Calculated properties

compound  space group  system  functional  remark  result  measured
ordered Cd0.25Zn0.75S0.75Se0.25  R3m, No. 160  +1.5% shear deformation between [0001] and [11-20]  SCAN+rVV10  -  calculated minimum direct band gap 1.636 eV  -
tetragonal LiYO2  -  -  r²SCAN+D3(BJ)-ATM  -  conduction-band effective mass 0.49 m0  -
intermetallic PdAl3  P2_1/m, No. 11  -  DFT (r2SCAN)  -  electron-phonon coupling parameter 0.391; mean free path l_e of conduction electrons at 300 K 10.74 nm  -
intermetallic VCr2  I4/mmm, No. 139  -  BLYP  -  formation energy per atom -0.07 eV atom⁻¹  -
PbFCl-type SrFI  -  -  DFT (PBEsol)  -  formation energy per atom -2.99 eV atom⁻¹  -
magnesium aluminum germanide MgAl2Ge2  P-3m1, No. 164  -  DFT (PBEsol)  without LO-TO splitting  ω_max(Γ) 310 cm-1  -
Cd2HgSTe2  I-4m2, No. 119  -  DFT (r2SCAN)  -  direction-averaged hole mass m_h (harmonic mean) 0.117 m0  -
vanadium molybdenum nitride VMo2N3  R32, No. 155  -  DFT-LDA  -  formation energy per atom -1.07 eV atom⁻¹  -
monoclinic HfO2  P2_1/c, No. 14  -  DFT (PBEsol)  -  average electronic part of the relative permittivity 4.949; long-wavelength index of refraction (isotropic average) 2.225  HfO2 (monoclinic, P21/c): refractive index 1.89 (film, at 630 nm, sputtered 180 min, 780 nm thick, spectrophotometry); HfO2 (phase not stated): electronic permittivity 4 (from refractive index squared)
potassium tin hydride KSnH  P2_1/m, No. 11  -  HISS+SOC  -  conduction-band effective mass 0.17 m0  -
cadmium oxide CdO  R3m, No. 160  -  PET-OMat-S+D3(BJ) (machine-learned potential)  -  cell volume per atom 16.7 Å³ per atom  CdO (Fm-3m): volume 12.94 Å³/atom (diffraction)
sodium tantalum sulfide Na3TaS4  P-43m, No. 215  -  DFT-LDA  -  cell volume per atom 38.0 Å³ per atom  -
TaNb  P21/m  -  SCAN+rVV10  -  density of states within about 0.2 eV of the Fermi energy 1.346 states/eV per atom; ⟨v_F⟩ 4.386 10⁵ m/s  -
Nb2SiP  P4mm, No. 99  -  r²SCAN+D3(BJ)-ATM  -  density of states within about 0.2 eV of the Fermi energy 0.474 states/eV per atom; ⟨v_F⟩ 4.513 10⁵ m/s; directionally averaged bare plasma frequency 4.516 eV; bare in-plane plasma frequency ω_p,ab 5.254 eV; unscreened plasma frequency along c 2.445 eV; direction-averaged resistivity scaling figure of merit (ρ_0λ) 13.97 10⁻¹⁶ Ω m²  -
Rb2NaInICl3  Pm, No. 6  -  DFT (r2SCAN)  -  highest phonon frequency at q = 0 for the cell used in the calculation 174.8 cm-1  -
zinc thallium selenide ZnTl2Se4  I-4, No. 82  -  DFT (r2SCAN)  -  direction-averaged hole mass m_h (harmonic mean) 0.195 m0  -